First-principles data

HfCrRuAl (F-43m), +1.6% biaxial strain in the (111) plane by DFT-HSE06 => calculated bandgap energy 0.35 eV
CuO₂Pd (R3̄m) by PET-OMat-S (machine-learned potential) (remark: without LO-TO splitting) => maximum zone-center phonon frequency (no LO-TO splitting) 578 cm⁻¹
Ag₂Pd₄Zn₃ (Immm) by DFT-r2SCAN => mass density 10.37 g/cm3, mean nearest-neighbor separation 2.610 angstrom, a-axis length 2.931 angstrom, b-axis length 8.684 angstrom, lattice parameter c 10.54 angstrom, average nearest-neighbor distance at the 12-coordinate Zn site 2.729 angstrom
Te₃Ti (P4/mmm), on the lattice of SnTe3 by DFT-r2SCAN (remark: doubtful) => average Fermi velocity 7.385 10⁵ m/s
Al₄C₄Si (P6₃mc) by DFT-PBEsol => m_h* (harmonic average over directions) 1.058 m₀
CHf₄OSi₂ (P3̄m1) by DFT-HSE06 => wavenumber of the lowest-lying optical phonon at the Brillouin zone centre (negative if imaginary) 61.95 cm⁻¹
cubic NaO₃Ta (Pm3̄m) by HISS => calculated direct band gap 5.363 eV; vs expt.: NaO3Ta (perovskite, Pnma): band gap = 4.0 eV (approximate)
Cu3As2O8 (P-1), -1.5% uniaxial strain along [100] by DFT-r2SCAN (remark: not the ground state) => max. atomic spin moment m_s 0.724 μB, strain energy per atom 0.739 meV/atom, axial stress under uniaxial loading (tensile positive) -1.290 GPa
Fe₂Ir₃ (C2/m), spins up-up-down by WC => average DOS within approximately ±0.4 eV of the Fermi level 1.126 states/eV per atom, spin polarisation near the Fermi level -5.83 %, max. atomic spin moment m_s 2.502 μB, energy referenced to the calculation started from parallel spins -13.23 meV per Fe atom
CMgN₂ (P6₃/mmc) by DFT-r2SCAN => m_h* (harmonic average over directions) 1.277 m₀
CrMo₆Ta (C2/m), Cmmm order by DFT-r2SCAN => average volume per atom 15.4 Å^3/atom
Ag₅BrF₄ (I4/m) by PET-MAD-S 1.6 (machine-learned potential) => heat of formation -1.04 eV per atom
C6H8N2O2 (P21/c) by r2SCAN+rVV10 => average volume per atom 8.3 Å^3/atom; vs expt.: volume = 9.13 Å³/atom (100 K, diffraction)
Pd3Ag (Cmmm) by DFT-r2SCAN => average volume per atom 15.5 Å^3/atom
C4H5N3O5 (P-1), at 3 GPa by rVV10 => average volume per atom 8.4 Å^3/atom; vs expt.: C4H5N3O5 (P-1) at ambient pressure: volume = 9.84 Å³/atom (170 K, diffraction)
As₂CaCo (P4/nmm), at 6 GPa by DFT-HSE06 => calculated bandgap energy 0.00 eV
rock-salt TbTe, +1% biaxial strain in the (110) plane by DFT-PBEsol (remark: doubtful: the cells may be in different spin or electronic states, so their differences needn't come from the stated change) => average DOS within approximately ±0.2 eV of the Fermi level 3.969 states/eV per atom, average Fermi velocity 0.795 10⁵ m/s, spin polarisation near the Fermi level -90.14 %, max. atomic spin moment m_s 5.505 μB, strain energy per atom -7.419 meV/atom
Cu₂TaW₃ (Cmmm), +3% uniaxial strain along [010], other dimensions held by EAM (force field) (remark: doubtful: it relaxed to a cell whose proportions differ from the given one's by over 8%) => strain energy per atom 13.42 meV/atom, axial stress under uniaxial loading (tensile positive) 9.140 GPa
BrNiO₃Sr₂ (P4/nmm) by PET-OMat-S (machine-learned potential) (remark: without LO-TO splitting) => maximum zone-center phonon frequency (no LO-TO splitting) 501 cm⁻¹
ordered MgS₀.₅Te₀.₅ (Pmc2₁) by r2SCAN50 => calculated direct band gap 5.402 eV
PdWZr₆ (I4/mmm) by SevenNet-0 (machine-learned potential) => heat of formation -0.10 eV per atom
ordered CrAl₀.₅In₀.₅Se₃ (Cm), spins ferromagnetic by DFT (LDA) (remark: doubtful: it includes the strain energy of another functional's geometry) => heat of formation -0.50 eV per atom
SnTaTi₂ (P4₂/mmc), +2% biaxial strain in the (001) plane by DFT-r2SCAN => calculated bandgap energy 0.00 eV
ordered Ba₀.₂₅Sr₀.₅Ca₀.₂₅S (Cmmm), -3% biaxial strain in the (001) plane by DFT-HSE06 => a-axis length 8.306 angstrom, b-axis length 11.73 angstrom, lattice parameter c 4.365 angstrom, mass density 3.754 g/cm3, mean nearest-neighbor separation 2.901 angstrom, smallest first-neighbour distance of barium 3.052 angstrom
gamma-Si3N4 (Fd-3m), +3% biaxial strain in the (111) plane by DFT (LDA) => calculated direct band gap 2.506 eV; vs expt.: unstrained Si3N4 (c (cubic), Fd-3m): band gap = 4.8 eV
CuLaO₃ (R3̄c), +2% uniaxial strain along [11-20] by DFT-r2SCAN => average DOS within approximately ±0.2 eV of the Fermi level 0.250 states/eV per atom, strain energy per atom 2.067 meV/atom, axial stress under uniaxial loading (tensile positive) 3.223 GPa
C₃In₆N₂ (R3̄m) by DFT-r2SCAN => heat of formation 0.55 eV per atom
V7Ag (I4/mmm) by DFT-PBEsol (remark: doubtful: the average over energy may be far from the value at the Fermi level itself, and can even change the other way) => average DOS within approximately ±0.2 eV of the Fermi level 1.064 states/eV per atom
Sc4As3P (Pm-3m) by DFT-PBEsol (remark: without LO-TO splitting) => maximum zone-center phonon frequency (no LO-TO splitting) 275 cm⁻¹
AsCrSe (Pca2₁), spins 90° spiral by DFT-PBEsol => magnetic moment 0.00 μ_B/atom
NbO₅Ta (Pm), +2.4% biaxial strain in the (001) plane by DFT-r2SCAN (remark: doubtful) => m_h* (harmonic average over directions) 2.208 m₀, strain energy per atom 22.76 meV/atom
AgSb₃Sr₂Zn₂ (P6₃/mmc), at 0.5 GPa by DFT-PBEsol => C44 10.86 GPa, Poisson's ratio (Hill) 0.334, polycrystalline P-wave velocity 3.531 km s⁻¹, polycrystalline transverse sound velocity 1.762 km s⁻¹, elastic-constant Debye temperature T_D 196.7 K